1. hexagonal Fe<sub>6</sub>Ge<sub>2</sub>P in P-62m, (10-10) facet, 21.8 Å film: DFT-r2SCAN E<sub>vac</sub> − E<sub>F</sub> 4.6 eV
2. trigonal ZrSnPt<sub>2</sub>S<sub>8</sub> in P-3m1, neutral Sn<sub>S</sub> (site 2 of 4), 36-atom cell: N12-SX net spin magnetisation per cell 0.000 μ_B, maximum atom-resolved spin moment 0.000 μ_B
3. tetragonal Mg<sub>4</sub>GaSn in P4/mmm, (101) facet, 15.2 Å film: HISS (remark: doubtful: it includes the strain energy of another functional's geometry) γ<sub>surf</sub> 0.6 J/m²
4. monoclinic VFe<sub>2</sub>Pt<sub>2</sub> in C2/m: DFT-PBEsol (remark: doubtful) speed of sound (longitudinal, polycrystalline) 4.946 km s⁻¹, transverse elastic wave velocity in the polycrystal 2.574 km s⁻¹, Debye temperature from elastic wave velocities 363.3 K
5. tetragonal magnesium tantalate in P4<sub>2</sub>/mnm, Ru<sub>Ta</sub>, 1 in 8: GW (G₀W₀@r2SCAN) theoretical maximum gap around the Fermi energy 2.489 eV, theoretical HOMO-LUMO gap 2.489 eV; vs observed: undoped MgTa2O6 (P42/mnm): band gap 4.28 eV (absorption edge in optical transmission)
6. cubic Ti<sub>3</sub>Ga in Pm-3n, Ge<sub>Ga</sub>, 1 in 8: vdW-DF3-opt2 average DOS within approximately ±0.4 eV of the Fermi level 1.350 states/eV per atom
7. Zr2Co2Al in P4/mbm, (100) surface, 13.7 Å film: DFT-r2SCAN average nearest-neighbour interatomic distance 2.547 Å, height difference between the highest and lowest nuclei in the film 12.66 Å, min. internuclear distance 2.467 Å
8. Hf2FeCu in P4/mmm, (110) surface, 4.4 Å film: DFT-PBEsol average nearest-neighbour interatomic distance 2.497 Å, height difference between the highest and lowest nuclei in the film 2.227 Å, min. internuclear distance 2.458 Å
9. tetragonal PtZnC<sub>4</sub>N<sub>4</sub> in P4<sub>2</sub>/mcm, Ge<sub>C</sub>, 1 in 16: DFT-PBEsol theoretical maximum gap around the Fermi energy 2.972 eV, theoretical HOMO-LUMO gap 2.972 eV
10. Mg2MnO3 in C2/m: DFT-r2SCAN maximum atom-resolved spin moment 4.357 μ_B
11. tetragonal SrMnPdAs<sub>2</sub> in I-4m2: DFT-PBEsol transverse elastic wave velocity in the polycrystal 2.048 km s⁻¹, Debye temperature from elastic wave velocities 253.3 K
12. tetragonal ZnGa<sub>3</sub>Al<sub>12</sub> in P4/mmm, neutral N<sub>i</sub>, 32-atom cell, from the pure elements: DFT-PBEsol defect formation energy -0.6 eV